Simulation summary

zirconium nickel silicide Zr7NiSi8 in Pm, No. 6 / MACE-MPA-0 (machine-learned potential) / shear modulus (Hill average): 74.04 GPa / Young's modulus (Hill average): 185.8 GPa / Poisson's ratio (Hill average): 0.255 / longitudinal speed of sound in a polycrystal: 6.366 km/s / transverse speed of sound in a polycrystal: 3.650 km/s / elastic Debye temperature: 467.5 K
tungsten niobium carbide WNbC2 in R-3m, No. 166 / AM05 (remark: doubtful: it includes the strain energy of another functional's geometry) / energy of formation: -0.26 eV/atom
tantalum cobalt nickel silicide Ta4CoNi3Si4 in Pm, No. 6 / MACE-MPA-0 (machine-learned potential) / volume: 13.3 Å³/atom
beta-GaS, started as P63/mmc / PBEsol+D3(BJ)+SOC / theoretical band gap: 1.43 eV; vs experimental value: band gap = 2.4 eV (approximate)
Pb2OF5 in C2/m, No. 12 / LDA / volume: 15.1 Å³/atom
β-FeB in Pnma / PBEsol / density of states within about 0.2 eV of the Fermi level: 0.793 states/eV per atom / spin polarisation near the Fermi level: -75.06 % / largest spin moment on one atom: 1.187 μB; vs experimental value: ordered moment = 1.1 μB (for Fe, 4 K, magnetisation)
ZnSiTe3, sheet / LDA / energy of formation: 0.01 eV/atom
diamond cubic Si in Fd-3m, No. 227 / GW (G0W0@PBE) / theoretical band gap: 1.07 eV; vs experimental value: band gap = 1.12 eV (cubic, 298 K)
intermetallic Ni3Cu3Sn2 in Pm, No. 6, at 5 GPa / PBEsol / longest distance from Sn to its first shell of neighbours: 2.696 Å / change in volume: -2.866 %
manganese platinum oxide MnPt3O8 in C2/m, No. 12, +0.75% biaxial strain in the (001) plane / MACE-MPA-0 (machine-learned potential) / volume: 11.2 Å³/atom
ScGe2GaTe5 in P3m1 / r2SCAN (remark: doubtful: it includes the strain energy of another functional's geometry) / energy of formation: -0.45 eV/atom
In2NAs in R3m, No. 160, +0.8% biaxial strain in the (0001) plane / PBE / volume: 22.5 Å³/atom
Mg3Na2P2S in P4/mmm, No. 123 / AM05 / energy of formation: -0.54 eV/atom
cubic ZrO2 in Fm-3m, No. 225, at 4 GPa / r2SCAN / lowest optical phonon at the zone centre (negative if imaginary): 259.2 cm⁻¹
B2 CsCl / r2SCAN / theoretical band gap: 5.87 eV; vs experimental value: band gap = 8.3 eV
intermetallic Ag3Au3Sn2 in Pm, No. 6 / SCAN (remark: doubtful: it includes the strain energy of another functional's geometry) / energy of formation: -0.04 eV/atom